DFT results

TaFeBa2O6 (space group P4/mmm)
functional: MACE-MPA-0 (machine-learned potential)
remark: not the ground state; without LO-TO splitting
highest Γ-point phonon frequency: 652 1/cm

V2BiTaO10 (space group Pm)
functional: PBE
cell parameter a: 3.999 Å
lattice constant b: 3.835 Å
lattice constant c: 12.82 Å
mass density: 5.505 g/cm³
mean NN distance: 1.836 Å
lattice angle β of the conventional cell: 90.20 °

Ruddlesden–Popper Ti3Ag2La2O10, at 7.5 GPa
functional: PET-OMat-S (machine-learned potential)
mean atomic volume: 12.1 Å3/atom
experiment: Ti3Ag2La2O10 (I4/mmm) at ambient pressure: volume 12.43 Å³/atom (diffraction)

CuBr, 2D sheet, fixed CuI cell
functional: LDA
E_vac − E_VBM: 5.32 eV

AlYIn2N4 (space group Ama2)
functional: PET-OMat-S+D3(BJ) (machine-learned potential)
Hill shear modulus: 49.71 GPa
E_VRH: 132.7 GPa
maximum zone-centre phonon frequency ω_max of the modelled cell: 666.4 1/cm
E − E(I-4 ordering): 9.292 meV atom⁻¹
ν_VRH: 0.335
longitudinal wave speed c_L in a polycrystal: 5.956 km s⁻¹

polar orthorhombic HfO2 (space group Pca2_1)
functional: PBEsol
first-shell O bond distance (max.): 2.228 Å

Ga3InSb4 (space group Amm2)
functional: PBEsol
calculated VBM–CBM gap: 0.00 eV
experiment: Ga0.75In0.25Sb (alloy, F-43m): band gap 0.5 eV (polycrystal, 300 K, electrical and optical)

V6Ca2BaO15 (space group P1)
functional: r²SCAN
magnetic moment per atom: 0.00 μB/atom